Calculated properties

HfSnS4 (C2/m), sheet, 2 layers
functional: rev-vdW-DF2
remark: doubtful: the k-points may have missed a band edge, or a crossing of bands
electron affinity χ: 6.45 eV

BiSb5Te9 (#8), nanosheet, 1 layer
functional: DFT (LDA)
electron affinity χ: 4.35 eV

AcN (actinium nitride) (#186), (10-10) slab, 7.3 Å film
functional: DFT-PBEsol
electron affinity χ: 1.89 eV

GeBi2Te4 (#160), nanosheet, 1 layer
functional: DFT-HSE06
remark: doubtful
electron affinity χ: 4.21 eV

GaAlS3 (Cc), (010) surface, 9.6 Å film
functional: DFT-PBEsol
electron affinity χ: 4.31 eV

Ga3AsSb2 (I-4m2), (100) surface, 6.3 Å film
functional: r²SCAN+D4
electron affinity χ: 4.61 eV

RhTaO4 (I41md), (110) surface, 9.5 Å film
functional: DFT-r2SCAN
electron affinity χ: 5.96 eV

MgHgTe2 (R3m), (11-20) surface, 4.6 Å film
functional: DFT-r2SCAN
electron affinity χ: 3.42 eV

quartz (silicon dioxide) (#154), (0001) slab, 5.5 Å film
functional: rSCAN
electron affinity χ: 4.56 eV
lab value: SiO2 (amorphous): electron affinity = 0.9 eV (300 K, approximate)

WS2, neutral S-on-W antisite in a sheet, 36-atom cell
functional: DFT-PBE
electron affinity χ: 4.75 eV

InGaAlN3 (#8), (010) slab, 4.9 Å film
functional: HSE06@PBE
electron affinity χ: 4.15 eV

YScAlN3 (P3m1), (11-20) surface, 9.5 Å film
functional: DFT (LDA)
electron affinity χ: 2.58 eV

Ga2AlBAs4 (#156), (11-20) slab, 9.6 Å film
functional: DFT-PBEsol
electron affinity χ: 4.18 eV

Al4BiAs2Sb (R3m), (11-20) surface, 4.3 Å film
functional: DFT-PBE
electron affinity χ: 3.58 eV

Pt3Se4S2 (#146), nanosheet, 2 layers
functional: r²SCAN+D3(BJ)-ATM
remark: doubtful
electron affinity χ: 4.29 eV

ordered Mg0.5Cd0.5F2 (#65), (100) slab, 10.4 Å film
functional: DFT (LDA)
electron affinity χ: 5.28 eV

ordered Mg0.75Zn0.25O (#166), (11-20) slab, 7.6 Å film
functional: DFT-PBE
electron affinity χ: 3.35 eV

Sb3GaSe4Te2 (#8), nanosheet, 1 layer
functional: rev-vdW-DF2
remark: doubtful
electron affinity χ: 4.92 eV

BiI3 (bismuth iodide), nanosheet
functional: WC
electron affinity χ: 4.09 eV

ordered Cd0.5Zn0.5Te (#156), (11-20) slab, 8.8 Å film
functional: DFT-PBE
electron affinity χ: 3.52 eV

ordered Ge0.5Si0.5O2 (#65), (010) slab, 15.3 Å film
functional: DFT-r2SCAN
electron affinity χ: 4.92 eV

wurtzite gallium antimonide, (10-10) slab, 7.6 Å film
functional: DFT-r2SCAN
electron affinity χ: 4.00 eV
lab value: GaSb (zinc blende, F-43m): electron affinity = 4.06 eV

GaAl2As3 (#119), (100) slab, 4.0 Å film
functional: PBE+D3(BJ)
electron affinity χ: 3.51 eV

tetragonal germania, (110) slab, 6.3 Å film
functional: DFT-r2SCAN
electron affinity χ: 5.83 eV

orthorhombic germanium monosulfide (#62), nanosheet, 3 layers
functional: vdW-DF
electron affinity χ: 3.54 eV
lab value: GeS (Pnma): electron affinity = 4.11 eV (photoemission ionisation energy minus band gap)

CdGeI4 (Pm), sheet, 1 layer
functional: HSE06@PBE
electron affinity χ: 3.58 eV

InGaPSb (#160), (11-20) slab, 4.2 Å film
functional: DFT-PBEsol
electron affinity χ: 3.74 eV

Sn3S2Se4 (#146), nanosheet, 1 layer
functional: PBE+D3
remark: doubtful
electron affinity χ: 5.25 eV

Sn2GeSSe5 (Cm), sheet, 1 layer
functional: PBEsol+D3(BJ)
remark: doubtful
electron affinity χ: 5.34 eV

w-aluminum nitride, (10-10) slab, 5.4 Å film
functional: DFT-PBEsol
electron affinity χ: 3.18 eV
lab value: AlN (wurtzite, P63mc): electron affinity = 1.9 eV (298 K)

ordered PbS0.5Se0.5 (#166), (11-20) slab, 8.5 Å film
functional: DFT-PBE
electron affinity χ: 3.45 eV

LiP5 (Pna21), (100) surface, 5.3 Å film
functional: DFT-PBEsol
electron affinity χ: 3.93 eV